DFT results

[RPBE+D3] trigonal CdCuO2 (No. 156), under uniaxial strain of +2.4% in the [0001] direction, other dimensions fixed: calculated E_gap = 0.00 eV
[GW (G₀W₀@LDA)] 2H-WSSe (P63mc), +2% biaxial strain in the (0001) plane, other dimensions held: calculated E_gap = 1.26 eV [experiment: WSSe (P3m1): optical gap = 1.89 eV (film, 1 layer, 4 K, reflectance contrast and photoluminescence)]